Simulation summary

r²SCAN predicts that the calcium rhodium silicide CaRh2Si2 (I4/mmm) has a ρ_calc of 6.05 g/cm^3, an energy above the convex hull of competing phases of -115 meV atom⁻¹, an energy of cohesion of 5.50 eV per atom and a Fermi-level density of states of 0.28 per eV per atom.
r²SCAN gives the (100) face of calcium tin oxide Ca2Sn3O8 (C2/m) an ionization energy of 4.43 eV.
PBEsol, with HSE06's band energies gives the barium hafnium nitride BaHfN2 (P4/nmm) an electron weighted mobility μ_w (mobility × DOS mass^(3/2)) of 75 cm2/V·s, a hole weighted mobility μ_w (mobility × DOS mass^(3/2)) of 35 cm2/V·s, a hole mobility perpendicular to the c axis in a tetragonal, trigonal or hexagonal crystal of 52 cm2/V·s, a c-axis electron mobility (tetragonal, trigonal or hexagonal) of 0.0 cm2/V·s and an ambipolar mobility of 53 cm2/V·s.
r2SCAN+U gives Cu5VO6(AsO4) (P21/c) a ρ_calc of 5.11 g/cm^3 and an energy above the convex hull of competing phases of 12 meV atom⁻¹.
Boltzmann transport with scattering in proportion to the density of states (r2SCAN's bands fitted to HSE06's, with spin-orbit coupling) gives BaSr2AlO4F (I4/mcm) (temperature: 600, bands: hse06, doping: 19) a Seebeck coefficient at 600 K and an electron concentration of 10¹⁹ cm⁻³ (scattering rate proportional to the DOS) of -256 μV K⁻¹ and a Seebeck coefficient α at n_h = 10¹⁹ cm⁻³ and T = 600 K with relaxation time τ ∝ 1/DOS of 498 μV K⁻¹.
r²SCAN gives Fe3Al8 intermetallic (C2/c) an elastic shear modulus of 93 GPa and a Young's modulus E of 220 GPa.
HSE06+D3 gives Cu2ZnGeSe2S2 (Pmn21) an E_f of -0.51 eV per atom.
r²SCAN predicts that AgReO4 (silver perrhenate) (I41/a) (remark: without LO-TO splitting) has a maximum zone-center phonon frequency (no LO-TO splitting) of 958 1/cm. Experimentally, it has a highest zone-centre phonon of 943 cm⁻¹ (powder, Raman).
r²SCAN gives YMgNi4 intermetallic (F-43m) a hyperbolic bandwidth of 0.00 eV, a C* (CIE L*C*h) of 11, a CIE L* of 82, a CIELAB a* of 2, a CIE 1976 colour parameter b* of 11 and a smallest principal value of ħω_p of 3.59 eV.
r²SCAN gives hexagonal ε-niobium nitride a ρ_calc of 8.17 g/cm^3, an energy above the convex hull of competing phases of 246 meV atom⁻¹, an energy of cohesion of 6.70 eV per atom and a Fermi-level density of states of 0.65 per eV per atom. Measurements on NbN (NaCl type, Fm-3m) find a cohesive energy of 7.49 eV per atom. Measurements on NbN (phase not stated) find a density of 8470 kg/m³.
Boltzmann equation in r2SCAN+rVV10 gives RbAs (P212121) an off-diagonal share of the lattice thermal conductivity at 300 K from r2SCAN Boltzmann transport of 19.87 %, a ratio of maximum to minimum directional lattice thermal conductivity at 300 K from the Boltzmann transport equation with the r2SCAN functional of 1.94, a lattice thermal conductivity along the least conductive direction at 300 K (BTE, r2SCAN) of 0.42 W/m-K, a r2SCAN Boltzmann-equation mean phonon linewidth relative to frequency at 300 K of 3.47 % and an average lattice thermal conductivity at 300 K from the Boltzmann transport equation with r2SCAN of 0.57 W/m-K.
r²SCAN gives the (001) surface of DyRu2Si2 (I4/mmm) a work function φ of 2.49 eV.
HSE06 predicts that the silver indium gallium sulfide Ag2InGaS4 (I-4) (temperature: 300) has a phonon thermal conductivity along c at 300 K from Boltzmann transport calculations with the HSE06 hybrid functional of 1.28 W/m-K.
r²SCAN gives Ho2RuZn3 (R-3m) an elastic shear modulus of 51 GPa and a Young's modulus E of 131 GPa.
HSE06 gives Pb4Hf3TiO12 (Pm) a static dielectric constant κ of 62.8.
G₀W₀@r2SCAN predicts that the zirconium tantalum carbide ZrTaC2 (R-3m) (start: r²SCAN) has a G_0W_0(r²SCAN) QP spectral weight Z at the Fermi energy of 0.75, a band narrowing at E_F from r2SCAN to G0W0 of -3 % and an occupied quasiparticle bandwidth from one-shot GW on r2SCAN of 7.41 eV.
optB86b-vdW predicts that Zr4ON3 (Cmmm) has an atomic volume of 12.0 Å3/atom.
r2SCAN+U predicts that Li5Ni2O2F5 (I4/mmm) (remark: without scattering by spins) has a BTE-calculated LTC along the a axis at 300 K using r2SCAN+U of 8.03 W/m-K, a b-axis κ_L at 300 K from the phonon BTE with r2SCAN+U of 8.03 W/m-K, a κ_L along c at 300 K (r2SCAN+U, phonon BTE) of 6.02 W/m-K, a largest eigenvalue of κ_lat (r2SCAN+U, phonon BTE, T = 300 K) of 8.03 W/m-K and a r2SCAN+U BTE mean phonon thermal conductivity at 300 K neglecting phonon-isotope scattering of 7.45 W/m-K.
r²SCAN predicts that the iron silicide Fe13Si2 (P-1) has an ω_p,mid/ω_p,max (principal values) of 0.96, an α_sol (flat surface) of 38 %, a light transmittance τ_v of a layer of thickness 200 nm under daylight illumination of 0.00 %, a −Re(ε)/Im(ε) at a wavelength of 555 nm of 0.11, a 555 nm reflectivity of 54 % and a reflectance difference between polarizations at 555 nm of 2 points.
r²SCAN gives Zr5Si3N (P63/mcm) a calculated electronic band gap of 0.00 eV.
Boltzmann equation in r2SCAN gives the calcium cadmium oxide CaCd2O3 (Immm) an off-diagonal share of the lattice thermal conductivity at 300 K from r2SCAN Boltzmann transport of 3.50 %, a ratio of maximum to minimum directional lattice thermal conductivity at 300 K from the Boltzmann transport equation with the r2SCAN functional of 1.20, a lattice thermal conductivity along the least conductive direction at 300 K (BTE, r2SCAN) of 7.98 W/m-K, a r2SCAN Boltzmann-equation mean phonon linewidth relative to frequency at 300 K of 4.02 % and an average lattice thermal conductivity at 300 K from the Boltzmann transport equation with r2SCAN of 8.77 W/m-K.
r²SCAN gives MnPtAl intermetallic (P63/mmc) an E_f of -0.83 eV per atom.
r2SCAN+rVV10 predicts that ThGeTe (I4/mmm) has an E_f of -1.15 eV per atom.
an independent-particle absorption spectrum (r2SCAN, shifted to HSE06's gap) gives HgZn2Se3 (Cc) a photon energy at which the absorption coefficient reaches 1 μm⁻¹ of 1.47 eV, a long-wavelength birefringence in the independent-particle approximation of 0.040, a polarization-dependent absorption edge shift of 0.03 eV, a zero-frequency IPA refractive index n(0) of 2.68, a high-frequency dielectric constant ε_∞ in the independent-particle approximation of 7.19 and a photovoltaic efficiency limit for an absorber thickness of 50 nm of 13.1 %.